With r2SCAN, we obtain for BaSr2Lu4O9 (R3) a total (electronic + ionic) dielectric constant of 22. With PBEsol, we obtain for Rb2TeBr6 (I4/m, tetragonal) an E_f of -1.2 eV per atom. Calculations on TiTaNbC3 (P4mm, tetragonal) with r2SCAN yield a volume per atom of 11 Å3/atom. Calculations on CsRbAs2F8 (C2, monoclinic) with PBEsol yield a total (electronic + ionic) dielectric constant of 7. Calculations on TaRh4Al5 (P4/mmm) with r2SCAN yield an electronic density of states near the Fermi level (within about 0.2 eV) of 0.282 states/eV per atom. Calculations on delta-AuSn ([11-20] axis strained uniaxially by -0.5%) with PBEsol (remark: doubtful: the k-mesh, or the interpolation on it, may be too coarse) yield a total energy per atom referenced to zero strain of 0.012 meV atom⁻¹ and a uniaxial stress σ (positive in tension) of -0.099 GPa. With revTPSS, we obtain for Li2ThGeSe2S2 (P2/m, monoclinic) a hole effective mass (harmonic mean over directions) of 0.342 m_0. Calculations on L12 TiPd3 (biaxially strained by -0.75% in the (111) plane) with AM05 (remark: doubtful: the average over energy may be far from the value at the Fermi level itself, and can even change the other way) yield an electronic density of states near the Fermi level (within about 0.2 eV) of 0.586 states/eV per atom. With optB88-vdW, we obtain for TiMoSi2C4 (P3m1) an electronic density of states near the Fermi level (within about 0.2 eV) of 0.268 states/eV per atom. Experimentally, YZnAsO (P4/nmm) has a band gap of 1.9 eV (optical). Calculations on YZnAsO (P4/nmm, tetragonal) with evGW0@r²SCAN yield a calculated bandgap energy of 1.9 eV. Calculations on SrMgSi4 (P6/mmm, hexagonal) with HSE06 yield an electronic density of states near the Fermi level (within about 0.2 eV) of 0.360 states/eV per atom. Calculations on Cs3TaO2S2 (Imm2, orthorhombic) with PBEsol yield a minimum optical phonon frequency ω_min at the Γ point (imaginary modes negative) of 41.04 cm^-1, an average electronic part of the relative permittivity of 2.970 and a long-wavelength index of refraction (isotropic average) of 1.724. With r2SCAN, we obtain for Ga4N3As (P3m1, trigonal) (+3% equibiaxial strain in (10-10), other strain components zero) an electronic density of states near the Fermi level (within about 0.2 eV) of 0.094 states/eV per atom and a direction-averaged in-plane stress σip (positive for tension) of 8.448 GPa. Calculations on SrZnGaN (P4/nmm, tetragonal) with HISS+SOC (remark: doubtful) yield an electronic density of states near the Fermi level (within about 0.2 eV) of 0.204 states/eV per atom. With HSEsol, we obtain for MgBeGe2P4 (I-4) (on the lattice of MgBeSn2P4) a calculated Eg^dir of 1.722 eV. Calculations on AgLiAl2Se4 (I-4, tetragonal) with WC yield an electron effective mass of 0.18 m_0.